Simulation summary

SrPbW2S8 (I-4) | r²SCAN+rVV10 | harmonic mean of the directional hole effective masses: 1.329 m_0
CSe2 (No. 167) | rev-vdW-DF2 | harmonic mean of the directional hole effective masses: 1.514 m_0
Mg3HgSe2Te2 (No. 38) | PBEsol | harmonic mean of the directional hole effective masses: 0.258 m_0 | 50th-percentile optical transition energy: 4.620 eV
CaY2ZrO6 (No. 146) | SCAN+rVV10 (remark: doubtful) | harmonic mean of the directional hole effective masses: 2.778 m_0
C10H12Sb2O4 (No. 2) | r²SCAN+D4 (remark: doubtful) | harmonic mean of the directional hole effective masses: 4.655 m_0
C6H6In2F2O4 (No. 2), P = 2 GPa | rVV10 (remark: doubtful) | harmonic mean of the directional hole effective masses: 2.222 m_0
Mg2AsP7 (P1), -1% uniaxial strain along [001] | PBEsol (remark: doubtful: the gap is so narrow that the bands may be inverted) | harmonic mean of the directional hole effective masses: 0.306 m_0
NaCu2VS4 (No. 111) | LDA | harmonic mean of the directional hole effective masses: 0.794 m_0
Be2Zn3S5 (R3m), at 10 GPa | PBEsol | harmonic mean of the directional hole effective masses: 0.496 m_0
SnBrI (No. 62) | LAK (remark: doubtful) | harmonic mean of the directional hole effective masses: 0.607 m_0
C7H6N4Se3 (P-1), on the lattice of C7H6N4S3 | rVV10 | harmonic mean of the directional hole effective masses: 2.200 m_0
C12H14N4O6Zn (P-1), at 2 GPa | LDA (remark: doubtful) | harmonic mean of the directional hole effective masses: 2.411 m_0
Ta2Se5 (Pmmn), -3% biaxial strain in the (001) plane, other dimensions held | r²SCAN+D3(BJ) | harmonic mean of the directional hole effective masses: 0.567 m_0 | strain energy: 14.97 meV per atom | ⟨σ∥⟩ (tension positive): -2.590 GPa
alpha-WSnO4 | r2SCAN | harmonic mean of the directional hole effective masses: 1.829 m_0
Ca2Ta2O7 (No. 227), -1% (001) biaxial strain | PBEsol | harmonic mean of the directional hole effective masses: 1.565 m_0 | strain energy: 2.744 meV per atom | ⟨σ∥⟩ (tension positive): -3.128 GPa
Sc6AlGaN8 (No. 5) | LDA | harmonic mean of the directional hole effective masses: 0.460 m_0
In3Al2P5 (R3m), -2% biaxial strain in the (11-20) plane | PBEsol | harmonic mean of the directional hole effective masses: 0.247 m_0 | strain energy: 8.393 meV per atom | ⟨σ∥⟩ (tension positive): -2.906 GPa
Au2C2N2SeS (No. 6) | PBEsol | harmonic mean of the directional hole effective masses: 0.935 m_0
TaNb2VO10 (No. 8), P = 2 GPa | r2SCAN | harmonic mean of the directional hole effective masses: 2.273 m_0
LiHgPS4 (No. 82) | BEEF-vdW | harmonic mean of the directional hole effective masses: 1.095 m_0
GeTe2 (No. 92) | r2SCAN | harmonic mean of the directional hole effective masses: 0.388 m_0
ZnSnAsP (I212121), +1.2% uniaxial strain along [100] | r2SCAN | harmonic mean of the directional hole effective masses: 0.127 m_0 | strain energy: 0.706 meV per atom | uniaxial normal stress (compression negative): 0.836 GPa
CClN (No. 160) | LDA | harmonic mean of the directional hole effective masses: 1.482 m_0 | VRH shear modulus G: 7.23 GPa | aggregate Young's modulus Y (VRH): 18.75 GPa | C11: 18.15 GPa | C12: 8.12 GPa
Pb6STe5 (No. 12), +1% (010) biaxial strain | r2SCAN (remark: doubtful) | harmonic mean of the directional hole effective masses: 0.166 m_0
In3GaP4 (Amm2), +1.5% biaxial strain in the (001) plane | r2SCAN | harmonic mean of the directional hole effective masses: 0.190 m_0 | strain energy: 3.380 meV per atom | ⟨σ∥⟩ (tension positive): 1.492 GPa
Sr2CdAsSb (Cmc21) | PBEsol | harmonic mean of the directional hole effective masses: 0.248 m_0
C22H24S2 (No. 2) | LDA (remark: doubtful) | harmonic mean of the directional hole effective masses: 4.359 m_0
P4SO6 (No. 14), P = 2 GPa | r²SCAN+D3(BJ) | harmonic mean of the directional hole effective masses: 0.746 m_0
C12H12Cl4N2Ni (No. 2), in the C12H12Cl4N2Pd lattice | r²SCAN+D3(BJ) (remark: doubtful) | harmonic mean of the directional hole effective masses: 4.048 m_0
Ir4Bi4TeS3 (No. 146) | MS-B86bl | harmonic mean of the directional hole effective masses: 0.335 m_0 | 50th-percentile optical transition energy: 2.606 eV
CsPbBr3 (P4/mbm) | LDA | harmonic mean of the directional hole effective masses: 0.229 m_0 [experiment: CsPbBr3 (Pnma): hole mass = 0.24 m_e (single crystal, angle-resolved photoelectron spectroscopy)]
C8H9IN2O3 (No. 2) | LDA | harmonic mean of the directional hole effective masses: 3.958 m_0